DFT results

compound, symmetry, system, functional, remark, result, experiment
fcc PtH, -, -, PBEsol, -, density 18.34 g/cm³; mean distance to the nearest neighbour 2.071 Å; lattice constant a 4.141 Å; mean distance from the Pt site to its 6 nearest neighbours 2.071 Å, -
cubic perovskite SnMgO₃, -, -, PBE, -, density 4.862 g/cm³; mean distance to the nearest neighbour 2.180 Å; lattice constant a 4.026 Å; mean distance from the Mg site to its 12 nearest neighbours 2.847 Å, -
TaMg₂ScO₆, Fm3̄m, -, PBE, -, density 4.824 g/cm³; mean distance to the nearest neighbour 2.144 Å; lattice constant a 7.990 Å; mean distance from the Mg site to its 12 nearest neighbours 2.825 Å, -
CrWO₆, P4/mmm, -, PBEsol, -, density 5.383 g/cm³; mean distance to the nearest neighbour 1.834 Å; lattice constant a 3.726 Å; lattice constant c 7.372 Å; mean distance from the Cr site to its 6 nearest neighbours 1.837 Å, -
HfBa₂O₄, I4/mmm, -, PBE, doubtful, density 7.169 g/cm³; mean distance from the Hf site to its 6 nearest neighbours 2.102 Å, -
Ga₂MgO₄, R3m, -, PBE, -, density 5.066 g/cm³; mean distance to the nearest neighbour 1.956 Å; lattice constant a 5.961 Å; lattice constant c 14.55 Å; shortest distance from Ga to another atom 1.911 Å, "Ga2MgO4 (spinel, Fd-3m): density 5.298 g/cm³ (X-ray density)"
CrZrN₂, P3̄m1, -, PBEsol, not the ground state, density 6.830 g/cm³; mean distance to the nearest neighbour 2.143 Å; lattice constant a 3.009 Å; lattice constant c 5.309 Å; mean distance from the Cr site to its 6 nearest neighbours 2.097 Å, -
InScCs₂F₆, Fm3̄m, -, PBE, -, density 4.231 g/cm³; mean distance to the nearest neighbour 2.370 Å; lattice constant a 9.462 Å; mean distance from the F site to its first shell of neighbours 2.041 Å, -
VTa₅C₆, P3̄m1, -, PBE, -, density 13.06 g/cm³; mean distance to the nearest neighbour 2.209 Å; lattice constant a 3.141 Å; lattice constant c 15.29 Å; mean distance from the V site to its 6 nearest neighbours 2.156 Å, -
Ag₈YCs, C2/m, -, PBE, -, density 6.393 g/cm³; mean distance to the nearest neighbour 2.925 Å; lattice constant a 13.81 Å; lattice constant b 4.704 Å; lattice constant c 9.078 Å; β of the conventional cell 107.1 °, -
ZnSe, -, biaxially strained by -2.25% in the (110) plane, PBEsol, -, density 5.495 g/cm³; mean distance to the nearest neighbour 2.412 Å; shortest distance from Se to its first shell of neighbours 2.412 Å; longest distance from Se to its first shell of neighbours 2.429 Å; strain normal to the (110) plane 1.883 %, unstrained ZnSe (F-43m): density 5.27 g/cm³ (Irtran 4)
GeZnO₂, Cmmm, -, r2SCAN, -, density 4.713 g/cm³; mean distance to the nearest neighbour 1.961 Å; lattice constant a 8.328 Å; lattice constant b 8.855 Å; lattice constant c 3.249 Å; mean distance from the Ge site to its 4 nearest neighbours 2.257 Å, -
ordered Ta₀.₅Nb₀.₅N, Imm2, -, r2SCAN, -, density 11.56 g/cm³; mean distance to the nearest neighbour 2.227 Å; lattice constant a 2.946 Å; lattice constant b 5.766 Å; lattice constant c 5.103 Å; mean distance from the Nb site to its 6 nearest neighbours 2.231 Å, -
SnZrBa₂O₆, P4/mmm, -, PBEsol, -, density 6.735 g/cm³; mean distance to the nearest neighbour 2.242 Å; lattice constant a 5.857 Å; lattice constant c 4.172 Å; mean distance from the Sn site to its 6 nearest neighbours 2.071 Å, -
Ni₃Au, Pmmm, -, PBEsol, -, density 12.78 g/cm³; mean distance to the nearest neighbour 2.457 Å; lattice constant a 2.654 Å; lattice constant b 3.409 Å; lattice constant c 5.356 Å; mean distance from the Au site to its 12 nearest neighbours 2.640 Å, -
ordered Sn₀.₅Ge₁.₅Hf, I4̄m2, -, PBE, -, density 6.606 g/cm³; mean distance to the nearest neighbour 2.647 Å; lattice constant a 4.460 Å; mean distance from the Hf site to its 4 nearest neighbours 2.636 Å, -
NbSc₂O₅, Cmc2₁, -, PBEsol, -, density 4.231 g/cm³; mean distance to the nearest neighbour 1.994 Å; lattice constant a 3.968 Å; lattice constant b 10.03 Å; lattice constant c 10.36 Å; mean distance from the Nb site to its 6 nearest neighbours 2.046 Å, -
Ti5Nb, Pmmm, -, PBE, -, density 5.263 g/cm³; mean distance to the nearest neighbour 2.884 Å; lattice constant a 2.946 Å; lattice constant b 3.988 Å; lattice constant c 8.926 Å; mean distance from the Ti site to its 12 nearest neighbours 2.910 Å, -
Nb₂V₂HfN₅, I4mm, -, PBEsol, -, density 8.871 g/cm³; mean distance to the nearest neighbour 2.100 Å; lattice constant a 3.033 Å; lattice constant c 21.83 Å; mean distance from the V site to its 6 nearest neighbours 2.163 Å, -
LaB₁₂Si, P4/mmm, -, PBEsol, -, density 3.513 g/cm³; mean distance to the nearest neighbour 1.846 Å; lattice constant a 4.122 Å; lattice constant c 8.253 Å; mean distance from the La site to its 24 nearest neighbours 3.035 Å, -
V₂NaO₅, Pmmn, initial space group: Pmn21, r2SCAN, -, density 3.513 g/cm³; mean distance to the nearest neighbour 1.819 Å; lattice constant a 3.594 Å; lattice constant b 11.28 Å; lattice constant c 4.778 Å; shortest distance from V to another atom 1.622 Å, "a = 3.61, b = 11.311, c = 4.8 Å (295 K, diffraction, on the paper's own axes); V2NaO5 (α', Pmn21): density 3.42 g/cm³ (directly measured density)"
MoSnO₅, Amm2, -, PBEsol, -, density 5.022 g/cm³; mean distance to the nearest neighbour 1.889 Å; lattice constant a 3.790 Å; lattice constant b 3.783 Å; lattice constant c 13.59 Å; mean distance from the Mo site to its 6 nearest neighbours 1.916 Å, -
Pb4S2SeTe, Pm, -, r²SCAN+rVV10, -, density 7.676 g/cm³; mean distance to the nearest neighbour 2.888 Å; lattice constant a 4.375 Å; lattice constant b 4.335 Å; lattice constant c 12.54 Å; β of the conventional cell 90.19 °, -
WPH, P6̄m2, -, rev-vdW-DF2, -, density 10.56 g/cm³; mean distance to the nearest neighbour 2.127 Å; lattice constant a 3.047 Å; lattice constant c 8.446 Å; mean distance from the H site to its 3 nearest neighbours 1.902 Å, -
AlNb₃C₂, P6₃/mmc, -, PBE, -, density 6.755 g/cm³; mean distance to the nearest neighbour 2.306 Å; lattice constant a 3.123 Å; lattice constant c 19.19 Å; mean distance from the Nb site to its first shell of neighbours 2.209 Å, -
AgLi₃, Fm3̄m, biaxially strained by +2.4% in the (001) plane, PBEsol, -, density 3.289 g/cm³; mean distance to the nearest neighbour 2.766 Å; shortest distance from Ag to its first shell of neighbours 2.766 Å; longest distance from Ag to its first shell of neighbours 2.766 Å; strain normal to the (001) plane -4.014 %, -
SnAgLi, P6₃/mmc, -, PBE, -, density 6.394 g/cm³; mean distance to the nearest neighbour 2.861 Å; lattice constant a 4.796 Å; lattice constant c 6.090 Å; mean distance from the Ag site to its 3 nearest neighbours 2.769 Å, -
Hf₄Zn₃SnO₁₂, Im3̄, +2.4% [110] uniaxial strain, PBEsol, -, density 8.545 g/cm³; mean distance to the nearest neighbour 2.079 Å; shortest distance from O to its first shell of neighbours 1.993 Å; longest distance from O to its first shell of neighbours 2.093 Å; mean transverse strain -0.764 %, -
Ge₃S₅Se, P3m1, -, PBE+D3(BJ), -, density 4.247 g/cm³; mean distance to the nearest neighbour 2.436 Å; lattice constant a 3.442 Å; lattice constant c 17.42 Å; mean distance from the Ge site to its 6 nearest neighbours 2.442 Å, -
Cr₂YCsO₆, P4/mmm, -, PBE, -, density 5.970 g/cm³; mean distance to the nearest neighbour 2.074 Å; lattice constant a 3.964 Å; lattice constant c 7.468 Å; mean distance from the Cs site to its 12 nearest neighbours 2.900 Å, -
ZrPb₃F₁₀, Pmmm, -, PBE, -, density 7.342 g/cm³; mean distance to the nearest neighbour 2.359 Å; lattice constant a 3.842 Å; lattice constant b 6.910 Å; lattice constant c 7.691 Å; mean distance from the Zr site to its 4 nearest neighbours 2.083 Å, -
TiO2, P3121, -, PBEsol, -, density 2.244 g/cm³; mean distance to the nearest neighbour 1.808 Å; lattice constant a 5.712 Å; lattice constant c 6.273 Å; mean distance from the Ti site to its 4 nearest neighbours 1.808 Å, "TiO2 (phase not stated): density 4.24 g/cm³ (ceramic, true density)"